Computed values

PET-MAD-S 1.6+D3(BJ) (machine-learned potential) gives ordered Cd0.5Zn0.5S [P-4m2] (at 1 GPa) a lattice thermal conductivity (κxx + κyy + κzz)/3 at room temperature of 12.65 W/mK, a κL (⊥ c, 300 K) of 13.67 W/mK, a c-axis lattice thermal conductivity at room temperature of 10.60 W/mK and a Tr(κL)/3 at room temperature with zero isotopic mass variance of 13.52 W/mK.
PET-OMAD-S (machine-learned potential) predicts that hexagonal diamond Si [P6_3/mmc] has a lattice thermal conductivity (κxx + κyy + κzz)/3 at room temperature of 92.81 W/mK, a κL (⊥ c, 300 K) of 96.25 W/mK, a c-axis lattice thermal conductivity at room temperature of 85.93 W/mK and a Tr(κL)/3 at room temperature with zero isotopic mass variance of 97.18 W/mK. In experiments on Si (Fd-3m), the thermal conductivity is 1.57 W/(cm K) (rounded guide value) and the thermal conductivity is 150 W/(m K) (bulk). In experiments on Si (diamond, Fd-3m), the thermal conductivity is 1.5 W/(cm K).
PBEsol gives AlAs (at 0.5 GPa) a lattice thermal conductivity (κxx + κyy + κzz)/3 at room temperature of 74.09 W/mK and a Tr(κL)/3 at room temperature with zero isotopic mass variance of 74.09 W/mK. In the lab, AlAs (F-43m) at ambient pressure shows a thermal conductivity of 98 W/(m K) (300 K).
PET-OMAD-S (machine-learned potential) predicts that Al2InP2As [I-4m2] (biaxial ε∥ = +1.5%, (001) plane) has a lattice thermal conductivity (κxx + κyy + κzz)/3 at room temperature of 23.86 W/mK, a κL (⊥ c, 300 K) of 27.96 W/mK and a Tr(κL)/3 at room temperature with zero isotopic mass variance of 23.91 W/mK.
PET-OMat-S (machine-learned potential) gives fluorite-type SrCl2 [Fm-3m] a lattice thermal conductivity (κxx + κyy + κzz)/3 at room temperature of 1.954 W/mK and a Tr(κL)/3 at room temperature with zero isotopic mass variance of 1.964 W/mK. In experiments on SrCl2 (Fm-3m), the thermal conductivity is 2.2074 W/(m K) (ceramic, 299.01 K, hot pressed with 3 vol% TiO2, corrected for TiO2 and radiation, radial heat flow).
PET-MAD-S 1.6 (machine-learned potential) predicts that InAl2N3 [P-3m1] has a lattice thermal conductivity (κxx + κyy + κzz)/3 at room temperature of 10.94 W/mK, a κL (⊥ c, 300 K) of 11.14 W/mK, a c-axis lattice thermal conductivity at room temperature of 10.53 W/mK and a Tr(κL)/3 at room temperature with zero isotopic mass variance of 10.95 W/mK.
PET-MAD-S 1.6 (machine-learned potential) predicts that In2GaP2As [I-4m2] has a lattice thermal conductivity (κxx + κyy + κzz)/3 at room temperature of 21.82 W/mK, a κL (⊥ c, 300 K) of 24.80 W/mK and a Tr(κL)/3 at room temperature with zero isotopic mass variance of 22.01 W/mK.
PET-OMat-S+D3(BJ) (machine-learned potential) gives zinc blende CdS (uniaxially strained by +2.4% along [111]) a lattice thermal conductivity (κxx + κyy + κzz)/3 at room temperature of 15.78 W/mK, a κL (⊥ c, 300 K) of 14.91 W/mK, a c-axis lattice thermal conductivity at room temperature of 17.50 W/mK and a Tr(κL)/3 at room temperature with zero isotopic mass variance of 16.65 W/mK. In the lab, unstrained CdS (P63mc) shows a thermal conductivity of 20 W/(m K) (300 K, approximate). In the lab, unstrained CdS (greenockite, P63mc) shows a thermal conductivity of 14 W/(m K) (in the basal plane). In the lab, unstrained CdS (phase not stated) shows a thermal conductivity of 0.2 W/(cm K) (along c, 300 K, lattice part).
PET-OMat-S (machine-learned potential) gives InAl3P4 [P-43m] a lattice thermal conductivity (κxx + κyy + κzz)/3 at room temperature of 29.04 W/mK and a Tr(κL)/3 at room temperature with zero isotopic mass variance of 29.12 W/mK.
PET-MAD-S 1.6 (machine-learned potential) gives rutile MgF2 [P42/mnm] (+1% uniaxial strain along [001]) a lattice thermal conductivity (κxx + κyy + κzz)/3 at room temperature of 21.26 W/mK, a κL (⊥ c, 300 K) of 17.87 W/mK, a c-axis lattice thermal conductivity at room temperature of 28.04 W/mK and a Tr(κL)/3 at room temperature with zero isotopic mass variance of 21.60 W/mK. Measurements on unstrained MgF2 (P42/mnm) find a thermal conductivity of 14.6 W/(m K) (329 K), a thermal conductivity of 21 W/(m K) (single crystal, in the basal plane) and a thermal conductivity of 0.21 W/(cm K) (single crystal, along c, at 273 or 293 K).
PET-MAD-S 1.6 (machine-learned potential) gives Li2CN2 [I4/mmm] (+1.8% [100]/[001] shear strain) a lattice thermal conductivity (κxx + κyy + κzz)/3 at room temperature of 15.58 W/mK, a κL (⊥ c, 300 K) of 17.31 W/mK, a c-axis lattice thermal conductivity at room temperature of 12.13 W/mK and a Tr(κL)/3 at room temperature with zero isotopic mass variance of 15.86 W/mK.
PBEsol gives cubic BN (at 8 GPa) a lattice thermal conductivity (κxx + κyy + κzz)/3 at room temperature of 993.3 W/mK and a Tr(κL)/3 at room temperature with zero isotopic mass variance of 2059 W/mK. In experiments on BN (F-43m) at ambient pressure, the thermal conductivity is 760 W/(m K) (300 K).
PET-OMat-S (machine-learned potential) gives La2Se3 [P-3m1] a lattice thermal conductivity (κxx + κyy + κzz)/3 at room temperature of 1.044 W/mK, a κL (⊥ c, 300 K) of 0.899 W/mK, a c-axis lattice thermal conductivity at room temperature of 1.333 W/mK and a Tr(κL)/3 at room temperature with zero isotopic mass variance of 1.048 W/mK.
PET-OMAD-S+D3(BJ) (machine-learned potential) gives wurtzite AlN [P63mc] a lattice thermal conductivity (κxx + κyy + κzz)/3 at room temperature of 332.9 W/mK, a κL (⊥ c, 300 K) of 346.2 W/mK, a c-axis lattice thermal conductivity at room temperature of 306.5 W/mK and a Tr(κL)/3 at room temperature with zero isotopic mass variance of 333.4 W/mK. As measured, AlN (P63mc) has a thermal conductivity of 180 W/(m K) (substrate ceramic), a thermal conductivity of 180 W/(m K) (ceramic, sintered) and a thermal conductivity of 285 W/(m K) (hexagonal).
PET-MAD-S 1.6+D3(BJ) (machine-learned potential) gives Li2NaSb [Fm-3m] (at 5 GPa) a lattice thermal conductivity (κxx + κyy + κzz)/3 at room temperature of 11.04 W/mK and a Tr(κL)/3 at room temperature with zero isotopic mass variance of 11.95 W/mK.
PET-OMat-S+D3(BJ) (machine-learned potential) predicts that CdCl2-type CdBr2 [R-3m] (+2.4% biaxial strain in the (0001) plane) has a lattice thermal conductivity (κxx + κyy + κzz)/3 at room temperature of 1.203 W/mK, a κL (⊥ c, 300 K) of 1.544 W/mK, a c-axis lattice thermal conductivity at room temperature of 0.521 W/mK and a Tr(κL)/3 at room temperature with zero isotopic mass variance of 1.206 W/mK.
PET-OMAD-S (machine-learned potential) predicts that ZnLiP [F-43m] has a lattice thermal conductivity (κxx + κyy + κzz)/3 at room temperature of 9.301 W/mK and a Tr(κL)/3 at room temperature with zero isotopic mass variance of 9.495 W/mK.
PET-OMat-S (machine-learned potential) gives rock salt SrTe [Fm-3m] (biaxial ε∥ = +1.6%, (001) plane) a lattice thermal conductivity (κxx + κyy + κzz)/3 at room temperature of 6.373 W/mK, a κL (⊥ c, 300 K) of 5.868 W/mK, a c-axis lattice thermal conductivity at room temperature of 7.384 W/mK and a Tr(κL)/3 at room temperature with zero isotopic mass variance of 6.550 W/mK.
PET-OMAD-S (machine-learned potential) predicts that GaAlP2 [P3m1] has a lattice thermal conductivity (κxx + κyy + κzz)/3 at room temperature of 42.70 W/mK, a κL (⊥ c, 300 K) of 46.44 W/mK, a c-axis lattice thermal conductivity at room temperature of 35.22 W/mK and a Tr(κL)/3 at room temperature with zero isotopic mass variance of 43.68 W/mK.
PET-OMAD-S (machine-learned potential) gives GaN (biaxial ε∥ = +1.5%, (0001) plane) a lattice thermal conductivity (κxx + κyy + κzz)/3 at room temperature of 173.5 W/mK, a κL (⊥ c, 300 K) of 175.2 W/mK, a c-axis lattice thermal conductivity at room temperature of 170.1 W/mK and a Tr(κL)/3 at room temperature with zero isotopic mass variance of 228.8 W/mK. In experiments on GaN (P63mc), the thermal conductivity is 2 W/(cm K), or 200 W/(m K) (single crystal, 1e+18 carriers per cm³, in the basal plane, 298 K, n-type, laser flash). In experiments on unstrained GaN (P63mc), the thermal conductivity is 210 W/(m K) (300 K) and the thermal conductivity is 200 W/(m K) (along c).
PET-OMat-S (machine-learned potential) gives ZnSe (at 0.5 GPa) a lattice thermal conductivity (κxx + κyy + κzz)/3 at room temperature of 16.75 W/mK and a Tr(κL)/3 at room temperature with zero isotopic mass variance of 17.61 W/mK. Experiment gives ZnSe (F-43m) at ambient pressure a thermal conductivity of 0.19 W/(cm K) (298 K).
PET-MAD-S 1.6 (machine-learned potential) gives zinc-blende AlP [F-43m] (at 1 GPa) a lattice thermal conductivity (κxx + κyy + κzz)/3 at room temperature of 120.7 W/mK and a Tr(κL)/3 at room temperature with zero isotopic mass variance of 120.7 W/mK. In experiments on AlP (zincblende, F-43m) at ambient pressure, the thermal conductivity is 90 W/(m K) (298 K).
PET-MAD-S 1.6+D3(BJ) (machine-learned potential) gives NiSi3P4 [I-42m] (+2% biaxial strain in the (001) plane) a lattice thermal conductivity (κxx + κyy + κzz)/3 at room temperature of 26.96 W/mK, a κL (⊥ c, 300 K) of 28.28 W/mK, a c-axis lattice thermal conductivity at room temperature of 24.33 W/mK and a Tr(κL)/3 at room temperature with zero isotopic mass variance of 27.73 W/mK. Experimentally, unstrained NiSi3P4 (I-42m) has a thermal conductivity of 10 W/(m K) (polycrystal, 300 K, PPMS thermal transport option).
PET-OMAD-S (machine-learned potential) gives InAlP2 [P-4m2] a lattice thermal conductivity (κxx + κyy + κzz)/3 at room temperature of 23.32 W/mK, a κL (⊥ c, 300 K) of 27.37 W/mK, a c-axis lattice thermal conductivity at room temperature of 15.23 W/mK and a Tr(κL)/3 at room temperature with zero isotopic mass variance of 23.38 W/mK.